GFN1-xTB (tight binding) predicts that Al2Ga5P2As5 (R3m) has a bulk elastic modulus of 60 GPa.

PET-MAD-S 1.6 (machine-learned potential) predicts that CSi2 (Cm) has a bulk elastic modulus of 145 GPa.

PET-OMat-S (machine-learned potential) predicts that Al2CuNi (P2/m) has a bulk elastic modulus of 131 GPa.

Stillinger-Weber (force field) gives Zn3CdSe4 (P3m1) a bulk elastic modulus of 63 GPa.

PET-OMat-S (machine-learned potential) gives Cd3SSeTe (P3m1) a bulk elastic modulus of 42 GPa.

DFT (PBE) gives gold a bulk elastic modulus of 140 GPa. When it is measured, the bulk modulus is 173 GPa (fcc).

PET-MAD-S 1.6 (machine-learned potential) predicts that ZnCd4Te5 (R3m) has a bulk elastic modulus of 39 GPa.

PET-OMat-S (machine-learned potential) predicts that CuRuTaTi (P4mm) has a bulk elastic modulus of 189 GPa.

DFT (PBEsol) gives AlInO3 (Imma) a bulk elastic modulus of 197 GPa.

MACE-MPA-0 (machine-learned potential) gives TaNa2AsO6 (R-3) a bulk elastic modulus of 150 GPa.

PET-MAD-S 1.6 (machine-learned potential) gives Y3ScP4 (Pm-3m) a bulk elastic modulus of 83 GPa.

RPBE gives ZnMgF4 (Cmmm) a bulk elastic modulus of 89 GPa.

DFT (PBE) gives Al4P3As (P-4m2) a bulk elastic modulus of 79 GPa.

MACE-MPA-0 (machine-learned potential) predicts that Sn2Ag3Au3 (Pmm2) has a bulk elastic modulus of 76 GPa.

MACE-MPA-0 (machine-learned potential) predicts that MoTiN2 (P-3m1) has a bulk elastic modulus of 360 GPa.

EAM (force field) predicts that h-Al2Ti has a bulk elastic modulus of 53 GPa.

DFT (PBEsol) gives tungsten phosphide (I41md) a bulk elastic modulus of 261 GPa.

PET-OMAD-S (machine-learned potential) predicts that W2MoSe9 (Cmmm) has a bulk elastic modulus of 61 GPa.

DFT (PBE) gives vanadium dioxide (Fm-3m) a bulk elastic modulus of 259 GPa. When VO2 (monoclinic M1, P21/c) is measured, the bulk modulus is 194 GPa (single crystal, 300 K, single-crystal XRD equation of state).

PET-OMat-S (machine-learned potential) gives Zn2Mg2S3Se (P3m1) (on the lattice of Cd2Zn2S3Se) a bulk elastic modulus of 43 GPa.

DFT (PBEsol) gives Cu3S2Se (P3m1) (at 3 GPa) a bulk elastic modulus of 105 GPa.

DFT (PBE) gives half-Heusler SnAuSc a bulk elastic modulus of 90 GPa.

MACE-MPA-0 (machine-learned potential) predicts that magnesium metasilicate (Cm) has a bulk elastic modulus of 81 GPa. Experimentally, MgSiO3 (ilmenite) has a bulk modulus of 212 GPa (isothermal).

SevenNet-0+D3(BJ) (machine-learned potential) gives Hg4CdS5 (I-4m2) a bulk elastic modulus of 54 GPa.

GFN1-xTB (tight binding) gives Ni4Si3Ge (Pm) (remark: doubtful: it relaxed to a cell whose proportions differ from the given one's by over 8%) a bulk elastic modulus of 91 GPa.

MACE-MPA-0 (machine-learned potential) gives ilmenite magnesium metatitanate a bulk elastic modulus of 161 GPa. In the lab, it shows a bulk modulus of 161 GPa (single crystal, high-pressure single-crystal X-ray diffraction).

PET-MAD-S 1.6 (machine-learned potential) gives CsSnF3 (Pm-3m) a bulk elastic modulus of 50 GPa.

DFT (PBE) predicts that cubic strontium hafnate (Pm-3m) (at 12 GPa) has a bulk elastic modulus of 212 GPa.

rVV10 gives Bi5SbSe2Te7 (P3m1) a bulk elastic modulus of 35 GPa.

SevenNet-0 (machine-learned potential) gives In2GaAlS6 (R3) a bulk elastic modulus of 70 GPa.

MACE-MPA-0 (machine-learned potential) predicts that OsNbLi2N6 (R-3) has a bulk elastic modulus of 67 GPa.

PET-OMAD-S (machine-learned potential) gives GaSc2Y2N5 (R3m) a bulk elastic modulus of 185 GPa.